| Compound | Symmetry | System | Functional | Remark | Result | experimental value |
|---|---|---|---|---|---|---|
| CdCl2-type CoCl$_{2}$ | R$\bar{3}$m | +1.6% uniaxial strain along [11-20] | hybrid DFT (HSE06) | - | largest local spin magnetic moment μ$_{spin}$ 2.688 μB | unstrained CoCl2 (rhombohedral, R-3m): ordered moment = 3.1 μB (for Co, neutron diffraction) |
| GeSi$_{2}$N$_{4}$ | P2$_{1}$/m | +1% biaxial strain in the (100) plane | GFN1-xTB (tight binding) | - | E$_{strained}$ − E$_{unstrained}$ 2.247 meV atom⁻¹; mean biaxial stress (tension positive) 3.072 GPa | - |
| CuInSe$_{2}$ | - | isolated sheet | DFT (PBE) | - | mean NN distance 2.635 Å; thickness excluding van der Waals radii 3.258 Å; cell length a 4.141 Å; ⟨d$_{NN}$⟩ (Se site, 4-fold coordination) 2.635 Å | - |
| HfSnS$_{4}$ | P$\bar{3}$m1 | at 0.5 GPa | DFT (PBEsol) | - | calculated bandgap energy 0.74 eV | - |
| Sc$_{3}$AlIn$_{2}$N$_{6}$ | P31m | - | DFT (PBEsol) | - | calculated density 4.788 g/cc; mean NN distance 2.017 Å; cell length a 6.015 Å; cell length c 5.264 Å; ⟨d$_{NN}$⟩ (Sc site, 4-fold coordination) 2.083 Å | - |
| AuCu3-type YIn3 | Pm-3m | - | DFT (PBEsol) | - | V/N 23.6 Å^3/atom | volume = 24.33 Å³/atom (diffraction) |
| TlCdI$_{3}$ | Cmcm | - | DFT (PBE) | - | E$_{f}$ -0.71 eV/atom | - |
| KBiHf$_{2}$O$_{6}$ | Pmm2 | at 7.5 GPa | HSE06@PBE | - | calculated bandgap energy 5.11 eV | - |
| Nb$_{2}$ZrO$_{6}$ | Immm | - | DFT (PBE) | - | maximum first-shell bond length around oxygen 2.558 Å | - |
| MnCoC$_{2}$O$_{6}$ | R$\bar{3}$ | -1.5% biaxial strain in the (0001) plane | PET-OMat-S (machine-learned potential) | - | E$_{strained}$ − E$_{unstrained}$ 3.474 meV atom⁻¹; mean biaxial stress (tension positive) -3.732 GPa | - |
| ZrFe$_{6}$Si$_{6}$ | P6/mmm | - | PET-OMat-S (machine-learned potential) | not the ground state | softest optical mode frequency at q = 0 (negative if unstable) 134.4 cm⁻¹ | - |
| TaWCo$_{6}$ | P$\bar{6}$m2 | +2% biaxial strain in the (10-10) plane | MACE-MPA-0 (machine-learned potential) | - | E$_{strained}$ − E$_{unstrained}$ 12.52 meV atom⁻¹; mean biaxial stress (tension positive) 8.092 GPa | - |
| La$_{4}$O$_{4}$SSe | P2/m | +1.2% biaxial strain in the (001) plane | DFT (PBEsol) | - | cell length a 7.068 Å; lattice constant b 4.078 Å; cell length c 6.911 Å; calculated density 6.091 g/cc; mean NN distance 2.527 Å; shortest Se nearest-neighbour distance 3.064 Å | - |
| HfSnSSe3 | P3m1 | - | GW (G0W0@PBEsol) | - | calculated bandgap energy 0.86 eV | - |
| PbZrO$_{3}$ | P4mm | -2% biaxial strain in the (001) plane | DFT (PBEsol) | - | cell length a 4.035 Å; cell length c 4.370 Å; calculated density 8.086 g/cc; mean NN distance 2.115 Å; shortest Zr nearest-neighbour distance 1.965 Å; maximum first-shell bond length around zirconium 2.404 Å | unstrained PbZrO3 (Pbam): density = 8.3 g/cm³ |
| t-ZrO$_{2}$ | - | - | DFT (LDA) | doubtful | directional harmonic mean hole mass ⟨1/m$_{h}$*⟩⁻¹ 1.166 mₑ | - |
| Sn2SSe | R-3m | -1% biaxial strain in the (10-10) plane | PET-OMAD-S (machine-learned potential) | - | softest optical mode frequency at q = 0 (negative if unstable) 16.59 cm⁻¹ | - |
| Sn2ZrPtS4Se4 | - | sheet, +0.75% uniaxial strain in its plane, at right angles to a shortest lattice vector | PBE0@PBE | - | calculated bandgap energy 1.75 eV | - |
| ordered Ga$_{0.2}$Al$_{0.8}$As | Cm | -3% uniaxial strain along [001], other dimensions held | PBE0@PBE | - | calculated bandgap energy 2.41 eV | - |
| AlTaO$_{4}$ | P$\bar{4}$m2 | at 4.5 GPa | MACE-MPA-0 (machine-learned potential) | - | V/N 9.9 Å^3/atom | AlTaO4 (C2/m) at ambient pressure: volume = 11.73 Å³/atom (diffraction) |
| CuPt-ordered In$_{0.5}$Ga$_{0.5}$P | R3m | +1.5% biaxial strain in the (0001) plane | GFN1-xTB (tight binding) | - | softest optical mode frequency at q = 0 (negative if unstable) 55.06 cm⁻¹ | - |
| ordered Si$_{0.5}$Ge$_{2.5}$N$_{4}$ | Pm | - | BLYP | doubtful | directional harmonic mean hole mass ⟨1/m$_{h}$*⟩⁻¹ 6.007 mₑ | - |
| tetragonal BaTiO$_{3}$ | - | - | RPBE | - | relative energy E$_{rel}$ (reference: Pm$\bar{3}$m structure) -20.63 meV atom⁻¹ | - |
| NbWSe$_{4}$ | P$\bar{6}$m2 | - | GFN1-xTB (tight binding) | doubtful: it relaxed to a cell whose proportions differ from the given one's by over 8% | DOS within ~0.2 eV of E$_{F}$ 0.777 states/eV per atom | - |
| TaWSe4 | - | sheet, +4.8% uniaxial strain along a shortest lattice vector, other dimensions held | MACE-MPA-0 (machine-learned potential) | - | E$_{strained}$ − E$_{unstrained}$ 20.29 meV atom⁻¹; σ$_{2D}$ (uniaxial, tensile positive) 4.094 N/m | - |
| YMnGa$_{3}$ | P4/mmm | - | DFT (PBE) | - | largest local spin magnetic moment μ$_{spin}$ 2.940 μB | - |
| AuInSe2 | P3m1 | - | DFT (PBE) | - | DOS within ~0.2 eV of E$_{F}$ 0.194 states/eV per atom; average v$_{F}$ 3.213 10⁵ m/s | - |
| Ru$_{3}$Al | Fm$\bar{3}$m | - | DFT (PBE) | - | DOS within ~0.2 eV of E$_{F}$ 1.251 states/eV per atom; average v$_{F}$ 1.789 10⁵ m/s | - |
| InSnTe$_{2}$ | P4/mmm | +0.5% biaxial strain in the (001) plane | DFT (PBEsol) | - | V/N 30.4 Å^3/atom | - |
| ordered ZrSSe$_{0.5}$Te$_{0.5}$ | - | isolated sheet, +1.5% biaxial strain in its plane | DFT (PBE) | - | mean NN distance 2.656 Å; thickness excluding van der Waals radii 3.237 Å; shortest Zr nearest-neighbour distance 2.561 Å; maximum first-shell bond length around zirconium 2.945 Å | - |
| Sc$_{2}$YN$_{3}$ | I4/mmm | +1.6% biaxial strain in the (001) plane | DFT (PBEsol) | - | V/N 12.6 Å^3/atom | - |
| ordered Sn$_{0.125}$Ge$_{0.125}$Si$_{0.75}$ | Cm | Cm order with 67% unlike pairs | optB86b-vdW | doubtful: it includes the strain energy of another functional's geometry | ΔE relative to the P$\bar{4}$2m configuration -5.624 meV atom⁻¹ | - |